Calculated properties

PBE+U run on Na3Mn2SbO6 (space group No. 12) finished: lattice constant a = 5.569 Å, lattice constant b = 9.619 Å, lattice constant c = 5.789 Å, β of the conventional cell = 109.0 °; vs measured: a = 5.49, b = 9.484, c = 5.711 Å (298 K, powder X-ray diffraction, on the paper's own axes)
GGA-PBE run on Dy5Co2B6 (space group No. 166) finished: lattice constant a = 5.399 Å, lattice constant c = 23.22 Å
WC run on Sr2ScNbO6 (space group No. 38), (010) in-plane biaxial strain of -3% (remark: doubtful) finished: hole mass (harmonic mean over directions) = 0.777 m_e
PBE+SOC run on beta′-NbRu finished: calculated band gap = 0.0 eV
PET-MAD-S 1.6 (machine-learned potential) run on hcp Ru (space group P63/mmc), +2.25% biaxial strain in the (0001) plane finished: lowest optical phonon at the zone centre (negative if imaginary) = 187.7 cm⁻¹
r²SCAN run on CuAgCr2Ti2S8 (space group Imm2), +3% uniaxial strain along [100] finished: volume = 19 Å³/atom
LDA run on NiCu2Al2 (space group No. 160) finished: density of states within about 0.2 eV of the Fermi level = 0.465 states/eV per atom
r²SCAN run on ordered Na0.5Li0.5AgIn2S4 (space group No. 5), (001) in-plane biaxial strain of +4.5% finished: hole mass (harmonic mean over directions) = 0.591 m_e, energy relative to the unstrained cell = 21.32 meV/atom, mean in-plane stress, positive in tension = 3.079 GPa
r²SCAN run on BAlNP (space group R3m), +2% biaxial strain in the (0001) plane finished: calculated smallest direct gap = 2.013 eV
GGA-PBEsol run on CdTiH3F3 (space group No. 47) finished: lattice constant a = 3.641 Å, lattice constant b = 3.820 Å, lattice constant c = 8.631 Å, density = 3.047 g/cm³, mean distance to the nearest neighbour = 1.844 Å, shortest distance from Cd to its first shell of neighbours = 1.820 Å
HSE run on CuBr-IV (space group P4/nmm), +0.75% biaxial strain in the (001) plane (remark: doubtful: the cell may not be fully relaxed) finished: calculated smallest direct gap = 2.446 eV; vs measured: unstrained CuBr (γ, cubic, F-43m): band gap = 3.08 eV (direct, at low temperature)
PET-OMat-S (machine-learned potential) run on ordered W0.5Mo0.5C (space group No. 166) finished: formation energy = 0.2 eV/atom